Simulation summary

Crystal	Symmetry	System	measured	Theory	Volume [Å³/atom]
PbHgTe2	R-3m	-	-	DFT (PBEsol)	30.1
Mn6RuPtC2	P4/mmm	-	-	SevenNet-l3i5 (machine-learned potential)	11.8
Ba2PbHfO6	P4/mmm	-	-	DFT (PBE)	15.5
HfSiO4	Cmmm	+1.5% uniaxial strain along [001]	unstrained HfSiO4 (I41/amd): volume = 10.73 Å³/atom (diffraction)	DFT (PBEsol)	10.2